DFT results

compound  symmetry  case  method  remark  net magnetization [μ_B/atom]  experimental value
CaMgCo₂Si₂  P-3m1, No. 164  at 3 GPa  SCAN+rVV10  -  0.2  -
Co₅PdNi₂  R3m, No. 160  at 10 GPa  r2SCAN  -  1.4  -
BaMnAs₂  I4/mmm, No. 139  at 1.5 GPa  HSE06  -  0.0  -
CoAgCu3  R3m  -  r2SCAN  -  0.4  -
CaEu2Al6Ge6  P-31m  -3% biaxial strain in the (0001) plane  PBEsol  -  0.9  -
Nb₂MoSe₄Te₂  P3m1, No. 156  -  r2SCAN+rVV10  -  0.2  -
MgCr5O8  F-43m  -  LDA  -  1.1  -
Fe₂WCSn  P4/mmm, No. 123  -  HSE06  -  0.8  -
LaCeCu₂Sn₂  P-6m2, No. 187  -  r2SCAN  -  0.2  -
L12 AlCo₃  -  -  HLE17  -  1.1  -
RbMnP  P4/nmm, No. 129  -  rev-vdW-DF2  -  0.0  -
Fe₃Co  P2/m, No. 10  -  BEEF-vdW  -  2.4  Fe0.75Co0.25 (alloy, Im-3m): saturation moment per atom 2.45 μB (magnetization)
Ru₂CoPt₄Cu  P4/mmm, No. 123  -  HSE06  -  1.0  -
SrIr₂O₆  P-31m, No. 162  +0.75% uniaxial strain along [0001]  PBEsol  -  0.2  -
CuRuBr6  C2/m  -  mTASK  -  0.4  -
inverse Heusler Fe2CoSi  F-43m  +2% biaxial strain in the (001) plane  HSE12s  doubtful: the run may have ended in a false, metastable or unconverged electronic or spin state  1.8  unstrained Fe2CoSi (inverse Heusler Xa (Hg2CuTi type), F-43m): saturation moment per atom 1.248 μB